crystal	space group	lab value	functional	result
YMg₄Zn₂	Cmmm	-	r2SCAN meta-GGA	yttrium electric field gradient (Vzz) -4.72 ×10²¹ V/m²; yttrium electric field gradient (EFG) asymmetry parameter 0.88; zinc electric field gradient (Vzz) 4.85 ×10²¹ V/m²; zinc electric field gradient (EFG) asymmetry parameter 0.18; modulus of the zinc nuclear quadrupole coupling e²Qq/h 14.3 MHz; highest NQR transition frequency for Zn 4.27 MHz
K₅TlF₈	I-4	-	r2SCAN meta-GGA	ΔEf -2.71 eV per atom
MgTe	P4₂/mnm	MgTe (F-43m): band gap 3.5 eV (quoted in the Experimental column of Table 1)	r2SCAN meta-GGA	band gap Eg neglecting spin-orbit coupling (r2SCAN) 3.13 eV
K₃Sc₂MoO₆	C2/m	-	r2SCAN+U	average K Bader charge 0.81 e; average Sc Bader charge 2.06 e; average Mo Bader charge 1.86 e; average O Bader charge -1.40 e
Ba2BiScS5	Cmc21	-	r2SCAN+SOC	energy separation of the spin-split valence bands 3 meV; conduction-band spin splitting 74 meV; conduction-band spin-splitting coefficient α 0.45 eV Å
Ag₁₂GaSn₃	P4/mmm	-	r2SCAN meta-GGA	mean atomic volume 18.4 Å^3/atom
Hf3TiSb2As2	P3m1	-	r2SCAN meta-GGA	DOS(EF) 0.29 per eV per atom
YRhIr	Imma	-	r2SCAN meta-GGA	elastic modulus c11 312 GPa; elastic modulus c12 119 GPa; elastic modulus c13 157 GPa; elastic modulus c22 295 GPa; elastic modulus c23 143 GPa; elastic modulus c33 268 GPa